Calculated properties

formula; symmetry; case; observed; method; calculated Eg [eV]
Ag2BrCl; Cmmm; on the lattice of Na2BrCl; -; BEEF-vdW; 1.5
NaHF2; R-3m; -; -; r²SCAN; 7.8
AlGaN2; P4/nmm; shear strain of +3% between the [110] and [001] directions; -; PBEsol; 1.9
calcite-type GaBO3; -; -; -; TM; 4.3
AlB2-type VB2; -; -; band gap = 0 eV (a metal, no gap); rev-vdW-DF2; 0.0
Ti2Si3C5; Imm2; -; -; PBEsol; 0.9
InPt2MgBa; I-4m2; same cell size and shape as BaMgPt2Al; -; TM; 0.0
AlGa2PAs2; P3m1; +0.75% biaxial strain parallel to (0001); -; RS-DDH; 1.7
CaPdAl6; P4/mmm; -1.6% biaxial strain in the (001) plane; -; HSE06; 0.0
Sn4SrSe5; Immm; -3% uniaxial deformation along [010], cell otherwise fixed; -; r²SCAN; 0.2
Li2GeF6; P-31m; -; -; optB88-vdW; 5.7
3R-MoSe2; R3m; -3% uniaxial strain along [11-20]; MoSe2 (R3m): optical gap = 1.54 eV (nanostructure, 1 layer, photoluminescence); HSE06+D3; 1.5